Crystal, Space group, Functional, Mean atomic volume [Å3/atom], experimental value
tetragonal LaHfAs (lanthanum hafnium arsenide), "P4/nmm, tetragonal", HSEsol, 24, -
tetragonal intermetallic CuAl, "P4/mmm, tetragonal", rSCAN, 13, CuAl (C2/m): volume 14.03 Å³/atom (diffraction)